Simulation summary

1. cubic potassium hexahydridosilicate: the RPA on formation and cohesion (on r2SCAN's orbitals) formation energy E$_f$ at the RPA level -0.23 eV/atom
2. L10 CoPt (space group P4/mmm): the RPA on formation and cohesion (on r2SCAN's orbitals) (remark: from ferromagnetic hcp Co) formation energy E$_f$ at the RPA level -0.117 eV/atom
3. MgSn2O5 (space group Cmcm): the RPA on formation and cohesion (on r2SCAN's orbitals) (remark: from white Sn) formation energy E$_f$ at the RPA level -2.18 eV/atom
4. CdI2-type SiS2 (space group P-3m1): the RPA on formation and cohesion (on r2SCAN's orbitals) formation energy E$_f$ at the RPA level -0.69 eV/atom, atomisation energy per atom within the random phase approximation (RPA) 4.00 eV/atom; vs experiment: SiS2 (Ibam): formation enthalpy -250 kJ/mol (298 K, thermochemical tables), cohesive energy 4.21 eV per atom (heats of formation)
5. tetragonal Cu$_2$BeSnS$_4$ (space group I-4): the RPA on formation and cohesion (on r2SCAN's orbitals) (remark: from white Sn) formation energy E$_f$ at the RPA level -0.68 eV/atom
6. Cu2ZnSnSe2S2 (space group Fmm2): the RPA on formation and cohesion (on r2SCAN's orbitals) (remark: from white Sn) formation energy E$_f$ at the RPA level -0.55 eV/atom
7. tetragonal LaPdGa$_3$ (space group I-4m2): the RPA on formation and cohesion (on r2SCAN's orbitals) formation energy E$_f$ at the RPA level -0.744 eV/atom
8. Sc3SnB (space group Pm-3m): the RPA on formation and cohesion (on r2SCAN's orbitals) (remark: from white Sn) formation energy E$_f$ at the RPA level -0.67 eV/atom
9. orthorhombic lithium metasilicate (Li$_2$SiO$_3$) (space group Cmc2$_1$): the RPA on formation and cohesion (on r2SCAN's orbitals) formation energy E$_f$ at the RPA level -2.79 eV/atom, atomisation energy per atom within the random phase approximation (RPA) 5.24 eV/atom; vs experiment: formation enthalpy -1648.1 kJ/mol (298 K)
10. cubic perovskite strontium metasilicate: the RPA on formation and cohesion (on r2SCAN's orbitals) formation energy E$_f$ at the RPA level -3.06 eV/atom, atomisation energy per atom within the random phase approximation (RPA) 5.73 eV/atom; vs experiment: SrSiO3 (C2/c): formation enthalpy -1633.9 kJ/mol (298 K)
11. cubic YCu$_4$In (space group F-43m): the RPA on formation and cohesion (on r2SCAN's orbitals) (remark: from fcc In) formation energy E$_f$ at the RPA level -0.322 eV/atom
12. Ti3InC2 (space group P63/mmc): the RPA on formation and cohesion (on r2SCAN's orbitals) (remark: from hcp Ti and fcc In) formation energy E$_f$ at the RPA level -0.82 eV/atom
13. orthorhombic LiMgVO$_4$ (space group Cmcm): the RPA on formation and cohesion (on r2SCAN's orbitals) formation energy E$_f$ at the RPA level -2.65 eV/atom
14. cubic Ti$_4$Os$_3$Be (space group Im-3m): the RPA on formation and cohesion (on r2SCAN's orbitals) (remark: from hcp Ti) formation energy E$_f$ at the RPA level -0.57 eV/atom
15. monoclinic (C$_5$H$_9$N$_2$)(HF$_2$) (space group P2$_1$/m): the RPA on formation and cohesion (on r2SCAN's orbitals) formation energy E$_f$ at the RPA level -0.37 eV/atom, atomisation energy per atom within the random phase approximation (RPA) 4.04 eV/atom
16. cubic IrSn$_2$ (space group Fm-3m): the RPA on formation and cohesion (on r2SCAN's orbitals) (remark: from white Sn) formation energy E$_f$ at the RPA level -0.358 eV/atom
17. rhombohedral RaCoF$_6$ (space group R-3m): the RPA on formation and cohesion (on r2SCAN's orbitals) (remark: from ferromagnetic hcp Co and F2 molecules) formation energy E$_f$ at the RPA level -2.63 eV/atom
18. Ti6PdGe (space group Pm-3): the RPA on formation and cohesion (on r2SCAN's orbitals) (remark: from hcp Ti) formation energy E$_f$ at the RPA level -0.37 eV/atom
19. marcasite-type iron diphosphide: the RPA on formation and cohesion (on r2SCAN's orbitals) formation energy E$_f$ at the RPA level -0.50 eV/atom, atomisation energy per atom within the random phase approximation (RPA) 4.14 eV/atom; vs experiment: formation enthalpy -192 kJ/mol (298 K)
20. cubic Sc$_4$C$_3$ (space group I-43d): the RPA on formation and cohesion (on r2SCAN's orbitals) formation energy E$_f$ at the RPA level -0.64 eV/atom, atomisation energy per atom within the random phase approximation (RPA) 5.94 eV/atom
21. Cd2TiO4 (space group Fd-3m): the RPA on formation and cohesion (on r2SCAN's orbitals) (remark: from hcp Ti) formation energy E$_f$ at the RPA level -2.06 eV/atom
22. BaHg (space group Pm-3m): the RPA on formation and cohesion (on r2SCAN's orbitals) (remark: from solid Hg) formation energy E$_f$ at the RPA level -0.567 eV/atom
23. Heusler Co2TiAl (space group Fm-3m): the RPA on formation and cohesion (on r2SCAN's orbitals) (remark: from ferromagnetic hcp Co and hcp Ti) formation energy E$_f$ at the RPA level -0.478 eV/atom; vs experiment: formation enthalpy -220 kJ/mol (powder, 298 K, high-temperature direct synthesis calorimetry)
24. corundum-type indium oxide: the RPA on formation and cohesion (on r2SCAN's orbitals) (remark: from fcc In) formation energy E$_f$ at the RPA level -1.85 eV/atom; vs experiment: formation enthalpy -925.92 kJ/mol (α, 298 K)